DFT results

PBEsol gives the (11-20) surface of wurtzite ZnS (P63mc) (7.6 Å film) an ionization potential of 6.21 eV. Experimentally, ZnS (phase not stated) has an ionisation energy of 7.5 eV.

PBE predicts that a (001) film of ScN (about 9 Å thick, with In for the outermost Sc) has an ionization potential of 3.96 eV.

PBE predicts that the (11-20) surface of GaAlAsSb (P3m1) (6.3 Å film) has an ionization potential of 5.07 eV.

PW91 predicts that a (010)-oriented orthorhombic Cd$_2$ZnS$_2$Se surface (Imm2) (8.3 Å film) has an ionization potential of 5.84 eV.

AM05 gives a (11$\bar{2}$0)-oriented rhombohedral YInTeSe surface (R3m) (8.4 Å film) an ionization potential of 3.90 eV.

PBE predicts that a (11$\bar{2}$0)-oriented trigonal In$_2$GaAlN$_4$ surface (P3m1) (5.1 Å film) has an ionization potential of 5.17 eV.

r2SCAN gives a (11$\bar{2}$0)-oriented rhombohedral ordered In$_{0.5}$Ga$_{0.5}$N surface (R3m) (10.2 Å film) an ionization potential of 5.48 eV.

LDA predicts that a (100)-oriented orthorhombic AgLiS surface (Cmcm) (9.0 Å film) has an ionization potential of 5.41 eV.

r2SCAN gives a (10$\bar{1}$1)-oriented trigonal TiO$_2$ surface (P3$_1$21) (3.9 Å film) an ionization potential of 7.79 eV. As measured, TiO2 (phase not stated) has an ionisation energy of 7.3 eV.

HSE06@PBE gives a two-dimensional (2D) nanosheet of hexagonal BN (P$\bar{6}$m2) (4 layers) (remark: doubtful) an ionization potential of 6.67 eV.

PBE+D3(BJ) gives a sheet of WS2 (P63/mmc) (3 layers) an ionization potential of 5.14 eV. Measurements on WS2 (R3m) find an ionisation energy of 5.74 eV (film, 1 layer).

PBE0@PBE predicts that a (010)-oriented monoclinic SnGe$_2$N$_4$ surface (P2$_1$/m) (6.4 Å film) has an ionization potential of 7.18 eV.

HSE06 predicts that a (11$\bar{2}$0)-oriented rhombohedral PbSnSTe surface (R3m) (8.6 Å film) has an ionization potential of 4.77 eV.

PBEsol predicts that a (11$\bar{2}$0)-oriented rhombohedral PbSnSSe surface (R3m) (6.4 Å film) has an ionization potential of 4.24 eV.

HSE06 gives a (110)-oriented tetragonal LaVO$_4$ surface (I4$_1$/amd) (7.9 Å film) an ionization potential of 8.13 eV.

r2SCAN gives a (010)-oriented orthorhombic ordered In$_{0.5}$Al$_{0.5}$N surface (Pna2$_1$) (16.6 Å film) an ionization potential of 5.79 eV.

HSE06 predicts that a (100)-oriented tetragonal LaTeF surface (P4/nmm) (6.4 Å film) has an ionization potential of 4.51 eV.

PBEsol gives a (11$\bar{2}$0)-oriented trigonal SrAl$_2$Si$_2$ surface (P$\bar{3}$m1) (12.5 Å film) an ionization potential of 3.54 eV.

PBE gives the (001) surface of MgO (Fm-3m) (10.6 Å film) an ionization potential of 5.23 eV. As measured, MgO (Fm-3m) has an ionisation energy of 6.7 eV (MIES).

PBEsol predicts that the (110) surface of zinc-blende GaP (F-43m) (11.7 Å film) has an ionization potential of 5.34 eV. In the lab, it shows an ionisation energy of 5.98 eV (single crystal, (110) face, 1x1 surface).

revPBE predicts that a two-dimensional (2D) nanosheet of As$_2$Sb$_2$SeS$_5$ (remark: doubtful) has an ionization potential of 5.00 eV.

r2SCAN gives a sheet of Sb2S3 (R-3m) (1 layer) an ionization potential of 5.95 eV.

HSE06@PBE predicts that a (11$\bar{2}$0)-oriented rhombohedral PbHgS$_2$ surface (R3m) (8.2 Å film) has an ionization potential of 5.74 eV.

revPBE predicts that a (100)-oriented o-HfO$_2$ surface (Pca2$_1$) (10.5 Å film) has an ionization potential of 6.89 eV.

r2SCAN gives a (010)-oriented monoclinic BaSeS surface (Cc) (7.4 Å film) an ionization potential of 3.94 eV.

r2SCAN predicts that a sheet of 1T-PtSe2 (P-3m1) (3 layers) has an ionization potential of 5.11 eV.

PBEsol gives a (11$\bar{2}$0)-oriented trigonal Ga$_2$AlP$_2$As surface (P3m1) (7.8 Å film) an ionization potential of 5.36 eV.

LDA gives a two-dimensional (2D) nanosheet of ordered In$_{0.5}$Ga$_{0.5}$S (remark: doubtful) an ionization potential of 6.60 eV.

rev-vdW-DF2 predicts that a two-dimensional (2D) nanosheet of rhombohedral Sb$_2$Se$_2$Te (R3m) (3 layers) (remark: doubtful) has an ionization potential of 5.67 eV.

WC gives a (111)-oriented surface of strontiofluorite (SrF$_2$) (10.0 Å film) an ionization potential of 7.42 eV. Experiment gives SrF2 (Fm-3m) an ionisation energy of 10.96 eV (printed as work function, counted from valence band top).

PBEsol gives the (11-20) Cd3SSeTe surface (P3m1) (8.7 Å slab) an ionization potential of 5.58 eV.

r2SCAN+rVV10 gives a (010)-oriented monoclinic ZnCd$_2$Hg$_3$S$_3$Te$_3$ surface (Cm) (13.0 Å film) an ionization potential of 5.54 eV.